DFT results

* BiSb3Te6 (space group Imm2): HSE (remark: doubtful: it includes the strain energy of another functional's geometry) formation energy from the elements 0.04 eV atom⁻¹
* V2MoB4 (space group Immm), (100) surface, 6.0 Å film: HSE12s density of states within about 0.2 eV of the Fermi energy 0.333 states/eV per atom
* GaMg (space group P-1): HSE12s density of states within about 0.4 eV of the Fermi energy 0.278 states/eV per atom
* Ca2Ir3RuSi4 (space group P-4m2), point defect Pd_Ru, 1 of 4 replaced: r²SCAN a-axis length 4.134 Å, length of lattice vector c 9.816 Å, average bond length at the dopant site (4 nearest neighbors) 2.483 Å, relative change in volume per atom 0.080 %
* Y3Pt2Ni, (110) film, about 12 Å thick ({110} on the underlying cubic axes): r²SCAN density of states within about 0.2 eV of the Fermi energy 0.612 states/eV per atom
* Sc4SiPS2 (space group I-4m2), (100) surface, 7.9 Å film: HISS calculated band gap E_g 0.00 eV
* PdTiZr (space group I4mm), point defect Hf_Ti, 1 of 9 replaced: r²SCAN a-axis length 3.205 Å, length of lattice vector c 10.63 Å, average bond length at the dopant site (13 nearest neighbors) 3.035 Å, relative change in volume per atom 1.020 %
* CaGa3Al (space group I4mm): SCAN density of states within about 0.4 eV of the Fermi energy 0.213 states/eV per atom
* AsCu2Ga6P3Te4 (space group Fmm2): r²SCAN reciprocal of the direction-averaged inverse hole effective mass 0.192 m_e, enthalpy of mixing ΔH_mix from the P-4m2 end members CuGa3As2Te2 and CuGa3P2Te2 0.885 meV/atom
* YNiSn (space group P-62m), (10-10) surface, 12.5 Å film: HSE density of states within about 0.2 eV of the Fermi energy 0.500 states/eV per atom
* Hf5In3 (space group P4/mmm), (110) surface, 8.7 Å film: MACE-MPA-0 (machine-learned potential) surface energy σ 1.43 J/m^2
* In2Ir2La (100) surface (space group I4/mmm), film thickness 4.3 Å: HSE work function φ 3.71 eV
* MgY2Sc (space group P4/mmm), (110) surface, 5.0 Å film: LDA density of states within about 0.2 eV of the Fermi energy 2.104 states/eV per atom
* MnNiSe2 (10-10) surface (space group P-3m1), film thickness 6.3 Å: HSE (remark: doubtful) highest spin magnetic moment among all atomic sites 4.418 Bohr magnetons
* AgAlSSe (space group I212121): GAM reciprocal of the direction-averaged inverse hole effective mass 1.268 m_e, Γ-point frequency of the computational cell's topmost phonon branch 397.0 cm⁻¹
* Cd2HgTe4Zn (space group P-42m): GGA-PBEsol reciprocal of the direction-averaged inverse hole effective mass 0.093 m_e, enthalpy of mixing ΔH_mix from the P-43m end members ZnHg3Te4 and ZnCd3Te4 1.411 meV/atom
* HgCr2Se4 (space group Fd-3m): r²SCAN density of states within about 0.4 eV of the Fermi energy 0.094 states/eV per atom, spin polarisation in the vicinity of the Fermi level 60.19 %, highest spin magnetic moment among all atomic sites 3.074 Bohr magnetons [experiment: ordered moment = 3 μB (for Cr, 2 K, saturation magnetization per Cr ion)]
* CFe4Ga2Mn2 (space group P4/mmm), point defect Pb_Ga, dopant: Pb, 12.5%: N12 density of states within about 0.4 eV of the Fermi energy 0.844 states/eV per atom, spin polarisation in the vicinity of the Fermi level -41.05 %, total magnetic moment per cell 48.71 Bohr magnetons, highest spin magnetic moment among all atomic sites 2.204 Bohr magnetons
* ilmenite NiTiO3 (space group R-3): HSE (remark: not the ground state) calculated maximum gap around the Fermi energy 4.070 eV, calculated E_gap (HOMO-LUMO) 4.070 eV, highest spin magnetic moment among all atomic sites 1.740 Bohr magnetons [experiment: ordered moment = 2.3 μB (for Ni, neutron diffraction)]
* Ge3Ni4SiY2 (space group P-4m2), point defect Ge_Ni^× (site 1 of 3), 30 atoms/cell: HSE density of states within about 0.4 eV of the Fermi energy 0.319 states/eV per atom
* GeP4SiZn2 (space group I-4): HSE Hill-averaged shear modulus G_H 55.58 GPa, E_VRH 137.6 GPa, enthalpy of mixing ΔH_mix from the I-42d end members ZnSiP2 and ZnGeP2 0.284 meV/atom, isotropic Poisson ratio (VRH) 0.238, v_L (polycrystal) 6.550 km s⁻¹, polycrystalline transverse sound velocity 3.843 km s⁻¹
* AsCu2SbSr (100) surface (space group P4/nmm), film thickness 8.8 Å: LDA (remark: doubtful) density of states within about 0.2 eV of the Fermi energy 0.496 states/eV per atom
* CsRbHgF6 (space group P3m1): rMS-RPBEl density of states within about 0.4 eV of the Fermi energy 0.603 states/eV per atom
* TiMnFePt (space group F-43m), (110) surface, 6.4 Å film: optPBE-vdW (remark: doubtful) work function φ 4.70 eV
* ZrTe (space group P-6m2), Hf substituting for Zr, 1 in 18: GGA-PBEsol density of states within about 0.4 eV of the Fermi energy 0.245 states/eV per atom
* GeMn3Ta2 (space group P63/mmc), point defect V_Ta^×, 36-atom supercell, elemental reference states: r2SCAN+rVV10 E_form 4.38 eV
* ScRu3Sn2 (space group P-3m1), neutral Sc-on-Sn antisite (site 1 of 3), 36-atom cell: GGA-PBEsol density of states within about 0.4 eV of the Fermi energy 0.586 states/eV per atom
* Ni2Ti13 (space group P-1): EAM (force field) (remark: without LO-TO splitting) highest optical phonon frequency at Γ 301 cm⁻¹
* AgCrSe3Sr (space group P21/m), point defect Pb_Ag, 1 of 4 replaced: HSE (remark: doubtful) calculated maximum gap around the Fermi energy 0.695 eV
* CaPPt (11-20) surface (space group P-6m2), film thickness 16.1 Å: HISS work function φ 3.97 eV
* Au3CuNi2Sn6 (space group P-31m): GGA-PBEsol bulk modulus B_0 105 GPa
* B3Co7 (space group P63mc): r²SCAN density of states within about 0.4 eV of the Fermi energy 0.653 states/eV per atom, spin polarisation in the vicinity of the Fermi level -56.14 %, highest spin magnetic moment among all atomic sites 1.600 Bohr magnetons